Calculations on La2ScAl3O9 [Cmmm] (at 4 GPa) with DFT (PBE) yield an a-axis length of 5.301 Å, a unit-cell parameter b of 15.83 Å, a cell parameter along the c axis of 3.744 Å, a D_calc of 5.787 g cm⁻³, a mean nearest-neighbor separation of 2.007 Å and a shortest center-to-vertex distance in the Sc coordination polyhedron of 2.517 Å.
With DFT (PBE), we obtain for Co2PtPd [P4mm] (biaxial ε_∥ = -3.6%, (110) plane) an a-axis length of 2.686 Å, a cell parameter along the c axis of 21.65 Å, a D_calc of 13.42 g cm⁻³, a mean nearest-neighbor separation of 2.564 Å, a shortest center-to-vertex distance in the Pd coordination polyhedron of 2.557 Å and a longest Pd–neighbour distance in the first coordination sphere of 2.686 Å.
Calculations on Si2GeO6 [C222] (biaxial ε_∥ = +2%, (100) plane) with DFT (PBEsol) yield an a-axis length of 5.043 Å, a unit-cell parameter b of 9.226 Å, a cell parameter along the c axis of 5.780 Å, a D_calc of 2.776 g cm⁻³, a mean nearest-neighbor separation of 1.636 Å and a shortest center-to-vertex distance in the Ge coordination polyhedron of 1.742 Å.
With DFT (PBE), we obtain for MgCo6Ge3Si3 [P-6m2] an a-axis length of 4.995 Å, a cell parameter along the c axis of 7.533 Å, a D_calc of 6.939 g cm⁻³, a mean nearest-neighbor separation of 2.380 Å, a shortest center-to-vertex distance in the Ge coordination polyhedron of 2.409 Å and a longest Ge–neighbour distance in the first coordination sphere of 2.593 Å.
With DFT (PBEsol), we obtain for ordered In0.75Ga0.25As0.25Sb0.75 [Pmm2] an a-axis length of 4.463 Å, a unit-cell parameter b of 4.469 Å, a cell parameter along the c axis of 12.63 Å, a D_calc of 5.634 g cm⁻³, a mean nearest-neighbor separation of 2.707 Å and a shortest center-to-vertex distance in the Sb coordination polyhedron of 2.672 Å.
Calculations on Al8O8TeSe3 [C2/m] with DFT (PBEsol) yield an a-axis length of 10.12 Å, a unit-cell parameter b of 10.12 Å, a cell parameter along the c axis of 6.505 Å, a D_calc of 3.835 g cm⁻³, a mean nearest-neighbor separation of 1.992 Å and a conventional unit cell angle β of 113.0 deg.
With DFT (PBEsol), we obtain for ZrTa2Nb3N6 [Cm] (-0.75% strain applied along the [001] axis) an a-axis length of 12.18 Å, a unit-cell parameter b of 2.990 Å, a cell parameter along the c axis of 7.501 Å, a D_calc of 10.66 g cm⁻³, a mean nearest-neighbor separation of 2.175 Å and a shortest center-to-vertex distance in the Nb coordination polyhedron of 2.173 Å.
Calculations on BaAuInAs2 [P3m1] (-3% uniaxial strain along [0001]) with DFT (PBEsol) yield an a-axis length of 4.475 Å, a cell parameter along the c axis of 7.656 Å, a D_calc of 7.491 g cm⁻³, a mean nearest-neighbor separation of 2.765 Å, a shortest center-to-vertex distance in the As coordination polyhedron of 2.587 Å and a longest As–neighbour distance in the first coordination sphere of 2.763 Å.
With DFT (PBEsol), we obtain for MgCdW2O6 [Pmn21] an a-axis length of 7.204 Å, a unit-cell parameter b of 5.429 Å, a cell parameter along the c axis of 5.532 Å, a D_calc of 9.216 g cm⁻³, a mean nearest-neighbor separation of 2.022 Å and a shortest center-to-vertex distance in the Mg coordination polyhedron of 1.995 Å.
Calculations on ordered Al1.5Ga1.5N2As [Amm2] (at 5 GPa) with DFT (PBEsol) yield an a-axis length of 4.013 Å, a unit-cell parameter b of 3.138 Å, a cell parameter along the c axis of 26.77 Å, a D_calc of 4.887 g cm⁻³, a mean nearest-neighbor separation of 1.997 Å and a shortest center-to-vertex distance in the As coordination polyhedron of 2.400 Å.
Calculations on LiCo2Al3O8 [R3m] with PBE+U yield an a-axis length of 5.740 Å and a cell parameter along the c axis of 14.04 Å.
With DFT (PBEsol), we obtain for magnesium chromate(VI) (MgCrO4) [Cmcm] an a-axis length of 5.474 Å, a unit-cell parameter b of 8.330 Å, a cell parameter along the c axis of 6.361 Å, a D_calc of 3.212 g cm⁻³, a mean nearest-neighbor separation of 1.713 Å and a shortest center-to-vertex distance in the Mg coordination polyhedron of 2.068 Å. In the lab, MgCrO4 (Cmcm) shows a = 5.497, b = 8.368, c = 6.147 Å (diffraction, on the paper's own axes).